DFT results

Within PBE linear response, Monte Carlo, RhNiO3 [R-3] (transition: Curie) is found to have a T_C (linear response) of 254 K.
Li15Ga4 [P-1] was studied in PBE, where its net spin moment equals 0.00 Bohr magnetons per atom.
Within r2SCAN, ScCN2Br [Pmma] is found to have a volume of 18.2 Å³ per atom.
Fe2O3 [Cc] was studied in PBE, where its volume equals 15.1 Å³ per atom. In the lab, Fe2O3 (R-3c) shows a volume of 10.09 Å³/atom (diffraction).
Within the learned potential PET-MAD, at its own relaxed structure and not DFT's, NbTi3 [Cmcm] is found to have a volume V after geometry optimisation with a machine-learned force field of 17.54 Å³ per atom, a MLIP formation energy (MLIP-relaxed structures) of 0.059 eV atom⁻¹ and a ML-potential decomposition energy (negative if stable, all structures relaxed with the same potential) of 59 meV atom⁻¹.
WNbTlO6 [Ima2] was studied in r2SCAN, where its formation enthalpy equals -2.37 eV atom⁻¹.
WVBa2O6 [Fm-3m] was studied in HSE06, where its formation enthalpy equals -2.76 eV atom⁻¹.
Au3LiS2 [Pccm] was studied in r2SCAN+rVV10, where its theoretical VBM–CBM gap equals 2.11 eV.
Au2AsS2 [P-1] was studied in HSE06, where its theoretical VBM–CBM gap equals 1.32 eV.
Lu2NbO6H [P-1] was studied in r2SCAN, where its volumetric mass density equals 8.03 g/cm3, its energy above the lowest-energy combination of other phases equals 30 meV atom⁻¹ and its E_coh equals 6.61 eV atom⁻¹.
La2SbAs [R-3m] (compare: mixture) was studied in LDA, where its volume V calculated within the local density approximation (LDA) equals 30.22 Å³ per atom and its LDA-calculated formation enthalpy ΔH_f at 0 K equals -1.385 eV atom⁻¹.
Within HSE06, cubic TiBaO3 [Pm-3m] is found to have a net spin moment of 0.00 Bohr magnetons per atom.
Within r2SCAN+rVV10, La2BaSe4 [I-42d] is found to have a volume of 28.3 Å³ per atom.
Fe4Ti3P8 [P-3m1] was studied in r2SCAN+rVV10, where its maximum local magnetic moment equals 2.23 μ_B, its magnetic polarization J equals 0.32 T, its spin polarization ratio at the Fermi energy (absolute value) equals 13 % and its energy gain of the FM state over the most stable alternative spin configuration equals -28 meV per magnetic atom.
Within r2SCAN, PtRhCo2 [P4/mmm] is found to have a volumetric mass density of 13.23 g/cm3, an energy above the lowest-energy combination of other phases of 20 meV atom⁻¹, an E_coh of 5.22 eV atom⁻¹ and a DOS at E_F of 0.75 per eV per atom.
CaNiSi2O6 [C2/c] was studied in r2SCAN+U, where its bulk modulus equals 124 GPa. Experimentally, it has a bulk modulus of 124 GPa (single crystal, single-crystal X-ray P-V data to 7.76 GPa).
Within r2SCAN, NpAgCsS3 [Cmcm] is found to have a volume of 27.9 Å³ per atom. Measurements on it find a volume of 26.86 Å³/atom (100 K, diffraction).
VSiF6 [P312] was studied in r2SCAN+U, where its volume equals 10.9 Å³ per atom.
PrRbSe2 [R-3m] was studied in r2SCAN+rVV10, where its formation enthalpy equals -2.02 eV atom⁻¹.
Within PBE, Zr2BS [P63/mmc] is found to have a volume of 16.5 Å³ per atom.
Within a learned potential, on a structure that the potential relaxed and DFT didn't, Cr2InCuSe4 [I-4] is found to have a MLIP-relaxed volume (no DFT relaxation) of 23.71 Å³ per atom, a MLFF formation energy E_form of the MLFF-optimised structure without DFT re-optimisation of -0.423 eV atom⁻¹ and a MLP-predicted formation energy with respect to competing phases for a structure relaxed by the MLP only, without DFT of 195 meV atom⁻¹.
orthorhombic LaScO3 [Pnma] was studied in HSE06, where its formation enthalpy equals -3.68 eV atom⁻¹.
Within r2SCAN+rVV10, CrBaSe3 [P63/mmc] is found to have a maximum local magnetic moment of 2.72 μ_B, a magnetic polarization J of 0.00 T, a spin polarization ratio at the Fermi energy (absolute value) of 0.0 % and an energy gain of the FM state over the most stable alternative spin configuration of -22 meV per magnetic atom.
NaTl2ScBr6 [Fm-3m] was studied in r2SCAN+rVV10, where its net spin moment equals 0.00 Bohr magnetons per atom.